Simulation summary

Q: What does r²SCAN+U give for monoclinic Ba₂O₄V (0 1 1) [P2₁/c] (on: cation) (remark: with the H2O split)?
A: The E_ads(H₂O) on a metal or metalloid ion is -1.40 eV and the E_ads(CO) − E_ads(H₂O) on a metal or metalloid ion is 0.22 eV.

Q: What does r2SCAN give for Sr2Ir2O7 [Fd-3m]?
A: The average volume per atom is 12.9 Å³ per atom.

Task: estimate the r2SCAN result for tetragonal Ge₃NbTa₄ [I4/mcm].
Answer: incompressibility 207 GPa

Q: What does HSE06+D3 give for MgC2Se2O6F6 [R-3]?
A: The E_f is -1.35 eV/atom.

Q: What does HSE06 give for rhombohedral Cu₄HfTe₄ [R3m]?
A: The calculated minimum direct band gap is 0.17 eV and the calculated fundamental gap including spin–orbit effects is 0.12 eV.

Task: estimate the r2SCAN result for the (40-1) surface of Ir3Ge4 [C2/m].
Answer: surface formation energy 1.36 J/m^2

Task: estimate the r2SCAN result for trigonal GaNiRh [P3̄m1].
Answer: density 10.11 g/cm³, E_hull (compound itself excluded from the hull) 62 meV atom⁻¹, atomization energy per atom 4.72 eV/atom and density of states at the Fermi level 0.43 per eV per atom

Task: estimate the r²SCAN+rVV10 result for rhombohedral RbS₂Sm [R3̄m].
Answer: incompressibility 47 GPa

Q: What does r²SCAN+rVV10 give for orthorhombic PbS (1 0 0) [Pnma]?
A: The surface formation energy is 0.27 J/m^2.

Task: estimate the r2SCAN result for orthorhombic Al₅Cu₃Sr [Pnma].
Answer: incompressibility 88 GPa

Task: estimate the the study of adsorption in HSE06+D4 (starting from r²SCAN's structures) result for monoclinic Cu₇Li₅ (2 0 1̄) [C2/m] (remark: on one of two sides that nearly tie).
Answer: adsorption energy of hydrogen from HSE06 with the D4 dispersion correction -0.51 eV and E_ads(H) − E_ads(S) (HSE06+D4) 2.30 eV

Task: estimate the HSE06 result for triclinic Al₇MoO₄₈W₁₂ [P1].
Answer: calculated E_gap 3.02 eV

Task: estimate the PBEsol result for Sc4AsTe3 [Cmmm].
Answer: shear modulus μ 40 GPa and Young's modulus 102 GPa

Q: What does r²SCAN+U give for the (10-1) surface of Li4CrTiO6 [C2]?
A: The E_ads(H) on an anion is -1.16 eV.

Task: estimate the r2SCAN result for orthorhombic GeNdNi [Pnma].
Answer: incompressibility 84 GPa

Task: estimate the the study of a defect (r²SCAN, against HSE06's band edges, with one trapped carrier's self-interaction removed) result for Sb on Al's site in Al2Te4O11 [P21/c].
Answer: defect formation energy for a midgap Fermi level, minimized over the allowed atomic chemical potentials 0.77 eV

Q: What does band alignment in G0W0 (on r²SCAN's bands) give for rhombohedral Al₂O₇Sb₂Sr (0001) [R3̄]?
A: The G0W0 ionization potential of the most stable surface is 6.62 eV and the EA (G0W0, most stable surface) is 0.99 eV.

Q: What does HSE06 give for Ba3SeO6 [C2/m]?
A: The calculated E_gap is 4.62 eV.

Q: What does r²SCAN+rVV10 give for orthorhombic GeTe₄Zr [Cmc2₁] (temperature: 300)?
A: The r2SCAN-BTE phonon thermal conductivity at 300 K, maximised over all directions is 7.44 W/(m K), the lattice contribution to the thermal conductivity at 300 K (directional average, single isotope per element, r2SCAN + BTE) is 3.80 W/(m K), the 4ph scattering rate Γ_4ph normalised by the total rate for heat-carrying modes at 300 K (BTE with r2SCAN force constants) is 5.0 %, the Λ at κ_cum/κL = 0.5 (r2SCAN phonon BTE, 300 K) is 51.1 nm, the κph,a (300 K, r2SCAN BTE) is 7.44 W/(m K) and the r2SCAN lattice thermal conductivity κL in the b direction at 300 K from the phonon Boltzmann equation is 1.03 W/(m K).

Task: estimate the HSE06 result for triclinic CuGe₄O₁₂Tb₂ [P1̄] (remark: 4f levels left out).
Answer: calculated E_gap 4.41 eV

Task: estimate the r2SCAN result for wurtzite-derived MoN₄Zn₃.
Answer: average volume per atom 12.1 Å³ per atom
In the lab, MoN4Zn3 (Pmn21) shows a volume of 12.33 Å³/atom (295 K, diffraction).

Q: What does r2SCAN give for the Niᵢ defect in orthorhombic GaN₂Ti₄ [Cmcm]?
A: The interstitial nickel binding energy is -2.64 eV, the volume change on inserting one Ni atom is 13.5 Å3 and the change in the cell's net magnetic moment due to a single nickel interstitial is 0.00 μB.

Task: estimate the r2SCAN result for orthorhombic GeIrPr (1 0 1) [Pnma] (remark: on (101), C next to Pr, H to Ir).
Answer: r2SCAN dissociative adsorption energy of CH₄ (adjacent fragments) 0.14 eV

Task: estimate the r2SCAN result for rock-salt MgSe.
Answer: magnetic moment 0.00 μ_B/atom

Task: estimate the an optimally tuned hybrid (PBE-based, with a spin-orbit correction) result for triclinic BaBiLaO₆Sr [P1̄].
Answer: calculated band gap indirectness (E_dir − Eg) from the optimally tuned hybrid 0.33 eV

Q: What does r2SCAN give for the (21-1) surface of Li3AgZn [P21/m]?
A: The work function is 3.62 eV.

Q: What does the study of a defect (r²SCAN, against HSE06's band edges, with one trapped carrier's self-interaction removed) give for the Sb_Sn defect in orthorhombic MgO₅Sn₂ [Cmcm]?
A: The defect formation energy for a midgap Fermi level, minimized over the allowed atomic chemical potentials is -1.01 eV.

Task: estimate the r2SCAN result for CsGaS₂-mC16 (0 1 0).
Answer: surface formation energy 0.11 J/m^2

Task: estimate the r2SCAN result for orthorhombic Ag₃BaSr [Cmcm].
Answer: incompressibility 33 GPa

Task: estimate the r²SCAN+rVV10 result for monoclinic GaS₃Se₂Y₆ [C2/m].
Answer: average volume per atom 22.7 Å³ per atom

Q: What does r2SCAN give for the (010) surface of YCu2Sb2 [Cmcm]?
A: The OH adsorption energy (r2SCAN) is -1.50 eV, the E_ads(Cl) from r2SCAN is -2.22 eV and the r²SCAN adsorption energy difference ΔE_Cl − ΔE_OH is -0.718 eV.

Q: What does r²SCAN+rVV10 give for monoclinic N₆Ti₅Zn [C2/m]?
A: The shear modulus μ is 182 GPa and the Young's modulus is 451 GPa.